Computed values

formula & symmetry & case & functional & result & measured \\
\hline
WRh4 intermetallic & I4/mmm, #139 & - & DFT (PBEsol) & minimum optical phonon frequency ω_min at the Γ point (imaginary modes negative) 98.89 cm⁻¹ & - \\
VPtS3Te & P3m1, #156 & - & r2SCAN+rVV10 & minimum optical phonon frequency ω_min at the Γ point (imaginary modes negative) 24.62 cm⁻¹ & - \\
LaAgZnAl2 intermetallic & I-4m2, #119 & - & PET-MAD-S 1.6 (machine-learned potential) & minimum optical phonon frequency ω_min at the Γ point (imaginary modes negative) 63.75 cm⁻¹ & - \\
Cu2Ga2STe3 & C2, #5 & +2% (001) biaxial strain & hybrid DFT (HSE06) & minimum optical phonon frequency ω_min at the Γ point (imaginary modes negative) 62.66 cm⁻¹ & - \\
Ta2Nb3V intermetallic & R-3m, #166 & - & DFT (PBEsol) & minimum optical phonon frequency ω_min at the Γ point (imaginary modes negative) 130.3 cm⁻¹ & - \\
IrCu8 intermetallic & I4/mmm, #139 & [110] axis strained by +1.5%, remaining dimensions unchanged & DFT (r2SCAN) & minimum optical phonon frequency ω_min at the Γ point (imaginary modes negative) 120.6 cm⁻¹ & - \\
cadmium zinc telluride (CdZn3Te4) & Pmm2, #25 & - & DFT (PBEsol) & minimum optical phonon frequency ω_min at the Γ point (imaginary modes negative) 38.15 cm⁻¹; Tr(κ_L)/3 at 300 K 7.517 W/(m K); orientation-averaged phonon thermal conductivity at 300 K for isotopically pure material 7.695 W/(m K) & - \\
lanthanum indium bismuth telluride (LaIn2BiTe4) & P2/m, #10 & - & DFT (LDA) & minimum optical phonon frequency ω_min at the Γ point (imaginary modes negative) 18.12 cm⁻¹ & - \\
barium zirconium nitride (BaZrN2) & P4/nmm, #129 & at a pressure of 12 GPa & DFT (r2SCAN) & minimum optical phonon frequency ω_min at the Γ point (imaginary modes negative) 87.26 cm⁻¹; average high-frequency dielectric constant 7.074; mean long-wavelength refractive index 2.660 & - \\
antiperovskite Sr3SnO & Pm-3m & - & DFT (LDA) & minimum optical phonon frequency ω_min at the Γ point (imaginary modes negative) 84.99 cm⁻¹ & - \\
cristobalite-type germanium(IV) oxide & P41212, #92 & - & DFT (r2SCAN) & minimum optical phonon frequency ω_min at the Γ point (imaginary modes negative) 71.50 cm⁻¹; average high-frequency dielectric constant 2.777; mean long-wavelength refractive index 1.666; double refraction (n_e − n_o) -0.005 & GeO2 (P42/mnm): electronic permittivity = 4.1 (in the basal plane); GeO2 (hexagonal, P3121): size of the birefringence = 0.04; GeO2 (quartz, P3121): refractive index = 1.735 \\
AgSn2 intermetallic & Fm-3m, #225 & +0.8% (111) biaxial strain & PET-OMAD-S (machine-learned potential) & minimum optical phonon frequency ω_min at the Γ point (imaginary modes negative) 93.60 cm⁻¹ & - \\